Computed values

Ge1 Si7 Ta2 W2 (I4mm, No. 107) by MS-PBEl -> formation energy -0.28 eV per atom
aluminum nitride, -2% uniaxial strain along [0001] by PBEsol on HSE06 bands + spin-orbit coupling -> spherically averaged electron mobility μ$_n$ (300 K) 676.1 cm²/Vs, electron mobility μ$_e$ in the loading direction at room temperature 388.8 cm²/Vs, electron mobility μ$_e$ at room temperature averaged over directions normal to the stress axis 819.8 cm²/Vs, directionally averaged hole mobility at room temperature 78.41 cm²/Vs, μ$_h$ along the stress axis at room temperature 158.6 cm²/Vs, 300 K mobility of holes averaged over directions perpendicular to the stress 38.33 cm²/Vs [measured: unstrained AlN (P63mc): electron mobility 426 cm²/(V s), hole mobility 14 cm²/(V s) (298 K)]
Mo3 S2 Se1 Te3 (Cm, No. 8), at 6 GPa by rVV10 -> volume per atom 20.8 Å^3/atom
Au1 Pd1 Sn1 (P4/nmm, No. 129) by DFT-PBEsol -> volume per atom 18.5 Å^3/atom
antiperovskite Ca3AuN, -1.2% strain applied along the [001] axis by optB88-vdW (remark: without LO-TO splitting) -> maximum zone-center phonon frequency (no LO-TO splitting) 366 1/cm
Mg2PtPd (P4/mmm) by HSE12s -> lowest Γ-point phonon frequency excluding acoustic modes (imaginary reported as negative) 91.19 1/cm
Au2 Ba1 La1 Sn2 (P-3m1, No. 164), +1.5% uniaxial strain along [0001], other dimensions held by mTASK -> mean density of states in a window of roughly ±0.2 eV centred on E$_F$ 0.620 states/eV per atom
Cd1 Li2 S4 Sn1 (I-42m, No. 121), -3% biaxial strain in the (001) plane by PBEsol+D3(BJ) -> volume per atom 21.1 Å^3/atom [measured: unstrained Cd1 Li2 S4 Sn1 (Pmn21): volume 22.48 Å³/atom (296 K, diffraction)]
alpha-germanium monoselenide, +0.5% uniaxial strain along [010] by DFT-HSE06 -> calculated band gap 1.46 eV [measured: unstrained GeSe (Pnma): band gap 1.0 eV (single crystal, optical absorption)]
Bi1 I2 O2 Y1 (P4mm, No. 99) by MACE-MPA-0+D3(BJ) (machine-learned potential) -> lowest Γ-point phonon frequency excluding acoustic modes (imaginary reported as negative) 44.74 1/cm
Cu1 Ga1 Se4 Sn1 (I-4, No. 82) by DFT (LDA) -> calculated lowest direct bandgap 0.349 eV
strontium thioaluminate (I422, No. 97) by DFT-r2SCAN -> unit-cell parameter a 7.494 Å, c-axis lattice parameter 5.895 Å, mass per unit volume 2.707 g/cc, mean NN distance 2.390 Å, minimum first-shell coordination distance d$_{min}$ of Sr 3.174 Å, largest Sr–ligand distance in the first coordination shell 3.174 Å
As1 B4 P1 Sb2 (Pmm2, No. 25) by DFT-r2SCAN (remark: without LO-TO splitting) -> maximum zone-center phonon frequency (no LO-TO splitting) 707 1/cm
O4 Sn1 Ti1 (I4$_1$md, No. 109) by rigid-ion Morse (force field) -> volume per atom 11.2 Å^3/atom
B2 Cl3 I3 (Pm, No. 6), at 3 GPa by r2SCANh -> calculated band gap 3.57 eV
Ge2 Ni2 Zr1 (I4/mmm, No. 139) by MACE-MPA-0 (machine-learned potential) (remark: without LO-TO splitting) -> maximum zone-center phonon frequency (no LO-TO splitting) 262 1/cm
Ge2Si (P3m1), -0.75% biaxial strain in the (0001) plane by Tersoff (force field) -> energy relative to the unstrained structure 1.517 meV per atom, average in-plane stress (tensile positive) -1.506 GPa
W2CrFe (Fm-3m) by DFT-HSE06 -> incompressibility 232 GPa
wurtzite zinc telluride, -1.5% uniaxial strain along [11-20] by DFT-PBEsol -> energy relative to the unstrained structure 1.395 meV per atom, stress along the uniaxial loading direction (positive for tension) -1.016 GPa
Cd3 Se3 Te1 Zn1 (Pm, No. 6), -1.6% biaxial strain in the (010) plane by Stillinger-Weber (force field) -> lowest Γ-point phonon frequency excluding acoustic modes (imaginary reported as negative) 69.11 1/cm
Ti2GaC (R3m) by DFT (LDA) -> volume per atom 13.0 Å^3/atom
Bi1 Mo1 N3 (Pmc2$_1$, No. 26), on the lattice of YMoN3 by DFT-HSE06 (remark: without LO-TO splitting) -> maximum zone-center phonon frequency (no LO-TO splitting) 989 1/cm
Ca5 O6 Sr1 (C2/m, No. 12) by SevenNet-0 (machine-learned potential) -> volume per atom 14.7 Å^3/atom
F2 H1 Li3 (Immm, No. 71) by EV93 -> electron effective mass m* 0.89 m_0